crystal & space group & system & observed & functional & remark & result \\
\hline
A15 Nb3Sn & Pm-3n & - & bulk modulus = 165 GPa (A15, 35 K, adiabatic) & vdW-DF3-opt2 & - & bulk modulus 172 GPa \\
gamma-CuBr & - & - & zone-centre TO phonon = 133 cm⁻¹ (zincblende, single crystal, Raman scattering) & SCAN & - & TO phonon at Γ 126 cm⁻¹ \\
AlB2-type CrB$_2$ & P6/mmm & - & - & MS2 & in its own antiferromagnetic order & net moment 0.0 μB per atom \\
ThOSe & P4/nmm & on the r2SCAN structure & band gap = 1.65 eV (single crystal, single-crystal optical absorption) & PBE0 & - & theoretical least direct gap 2.28 eV \\
TiBe12 & I4/mmm & - & - & r²SCAN+D4 & - & net moment 0.0 μB per atom \\
L21 Cu$_2$NiSn & - & - & Cu2NiSn (alloy, Fm-3m): formation enthalpy = -56.39 kJ/mol (298 K, tin solution drop calorimetry) & PET-OMATPES (a learned potential that was trained on r²SCAN), at its own relaxed structure and not DFT's & - & energy of formation 0.1 eV per atom \\
Na2IrO3 & C2/m & - & - & revPBE & in its own antiferromagnetic order & net moment 0.0 μB per atom \\
hexagonal ZnS & - & - & a = 3.82, c = 6.26 Å (hexagonal) & r²SCAN+D4 & - & lattice constant a 3.792 Å; lattice constant c 6.222 Å \\